- tetragonal CoNi<sub>3</sub>Cu<sub>4</sub> [No. 99], Cu-site Li (site 2 of 3), site fraction 1/16: r2SCAN+rVV10 density of states within about 0.4 eV of the Fermi level 0.648 states/eV per atom, spin polarisation near the Fermi level -53.41 %, net spin moment of the cell 14.6 μB, largest spin moment on one atom 1.993 μB
- orthorhombic Ta<sub>3</sub>Al(0 1 0) surface [No. 63], slab thickness = 4.7 Å: r²SCAN mean distance to the nearest neighbour 2.691 Å, distance between the film's outermost nuclei 3.118 Å, shortest distance between two atoms 2.645 Å
- cubic Mn<sub>2</sub>FeGa [No. 225]: r²SCAN magnetic moment 1.92 μB per atom; vs measured: Mn2FeGa (tetragonal Heusler (D0_22-type), I4/mmm): saturation moment per atom = 0.1775 μB (5 K, magnetometry)
- orthorhombic UReB<sub>4</sub>(0 1 0) surface [No. 65], slab thickness = 9.3 Å: r²SCAN mean distance to the nearest neighbour 1.992 Å, distance between the film's outermost nuclei 8.101 Å, shortest distance between two atoms 1.730 Å
- tetragonal Zr<sub>2</sub>Ti<sub>2</sub>PdAu [No. 119]: r²SCAN volume 18.6 Å³ per atom
- trigonal W<sub>3</sub>MoSe<sub>3</sub>Te<sub>5</sub> [No. 156], W-site Bi (next to 6 Se), site fraction 1/9: HSE06 (remark: doubtful: it includes the strain energy of another functional's geometry) substitution energy 3.31 eV
- Zr<sub>3</sub>Ga<sub>3</sub>Al, (100) film, ≈10-Å-thick layer, indices in the ordered crystal's lattice basis: r²SCAN density of states within about 0.2 eV of the Fermi level 0.417 states/eV per atom
- tetragonal NiCu<sub>2</sub>Al [No. 119]: r²SCAN lattice constant a 3.647 Å, lattice constant c 6.999 Å, density 7.589 g/cm³, mean distance to the nearest neighbour 2.527 Å, shortest distance between two atoms 2.527 Å